At the PET-OMAD-S (machine-learned potential) level, AgCs2AsBr6 (Fm-3m) shows a polycrystalline longitudinal sound velocity of 2.881 km/s, a polycrystalline transverse sound velocity of 1.440 km/s and a Debye temperature from elastic constants of 152.0 K. Measurements on RbF (Fm-3m) find a longitudinal speed of sound of 3.416 km/s (rock salt, 295 K, Hill average of single-crystal constants, ultrasonic pulse), a transverse speed of sound of 1.828 km/s (rock salt, 295 K, Hill average of single-crystal constants, ultrasonic pulse) and a Debye temperature of 222 K (rocksalt, from elastic constants, zero-temperature value from experimental elastic constants). According to PET-OMAD-S (machine-learned potential), rock-salt RbF (Fm-3m) has a polycrystalline longitudinal sound velocity of 3.512 km/s, a polycrystalline transverse sound velocity of 1.949 km/s and a Debye temperature from elastic constants of 230.3 K. At the PBEsol level, TiWN (Pmn21) shows a polycrystalline longitudinal sound velocity of 6.556 km/s, a polycrystalline transverse sound velocity of 3.666 km/s and a Debye temperature from elastic constants of 533.4 K. Measurements on RbCl (Fm-3m) find a longitudinal speed of sound of 3.094 km/s (rock salt, 300 K, Hill average from single-crystal stiffnesses, ultrasonic pulse), a transverse speed of sound of 1.653 km/s (rock salt, 300 K, Hill average of single-crystal elastic constants, ultrasonic pulse) and a Debye temperature of 169 K (from elastic constants at 4.2 K). According to PBEsol, rock-salt RbCl (Fm-3m) has a polycrystalline longitudinal sound velocity of 3.120 km/s, a polycrystalline transverse sound velocity of 1.713 km/s and a Debye temperature from elastic constants of 173.8 K. At the PET-OMAD-S (machine-learned potential) level, CsCl-type MgLi shows a polycrystalline longitudinal sound velocity of 5.906 km/s, a polycrystalline transverse sound velocity of 3.425 km/s and a Debye temperature from elastic constants of 418.3 K. At the PET-OMAD-S (machine-learned potential) level, Pb2Si (Fm-3m) shows a polycrystalline longitudinal sound velocity of 2.423 km/s, a polycrystalline transverse sound velocity of 0.797 km/s and a Debye temperature from elastic constants of 88.52 K. In experiments on NiLuSb (F-43m), the longitudinal speed of sound is 4.5 km/s (polycrystal, 295 K, ultrasonic pulse measurement) and the transverse speed of sound is 2.585 km/s (polycrystal, 295 K, ultrasonic pulse measurement). According to PET-OMAD-S (machine-learned potential), half-Heusler NiLuSb has a polycrystalline longitudinal sound velocity of 4.259 km/s, a polycrystalline transverse sound velocity of 2.341 km/s and a Debye temperature from elastic constants of 286.8 K. According to PBEsol, AlYN2 (P3m1) (-2% isotropic strain within the (0001) plane) has a polycrystalline longitudinal sound velocity of 6.751 km/s, a polycrystalline transverse sound velocity of 2.930 km/s and a Debye temperature from elastic constants of 410.7 K.